First-principles data

LiTiPdGa (space group F-43m, no. 216) by HSE06 -> theoretical Eg 1.16 eV
Li4MoO5 (space group I4) by HSE06 -> theoretical Eg 4.41 eV
MnO2 (space group R-3m, no. 166) by PBE -> theoretical Eg 1.46 eV [expt.: MnO2 (β, P42/mnm): band gap 0.26 eV]
half-Heusler ScNiSb by HSE06 -> theoretical Eg 0.40 eV [expt.: band gap 0.38 eV (Arrhenius fit of resistivity)]
Li10Ti3Si2O15 (space group Cc, no. 9) by r²SCAN -> theoretical Eg 4.58 eV
YRhTe (space group F-43m, no. 216) by HSE06 -> theoretical Eg 0.88 eV
BaCuSF (space group P4/nmm, no. 129) by DD-r²SCANH with spin-orbit coupling -> theoretical Eg 3.29 eV [expt.: optical gap 3.2 eV (at about 300 K)]
Cu2MoSe4 (space group I-42m, no. 121) by DD-r²SCANH with spin-orbit coupling -> theoretical Eg 1.63 eV
ZnInGaTe4 (space group I-4, no. 82) by HSE06 -> theoretical Eg 1.79 eV
Eu2VO3Br (space group P4/nmm, no. 129) by PBE -> theoretical Eg 0.00 eV
YInTe2 (space group R-3m, no. 166) by HSE06 -> theoretical Eg 0.23 eV
PtSnBr6Cl2 (space group P1, no. 1) by HSE06 -> theoretical Eg 2.28 eV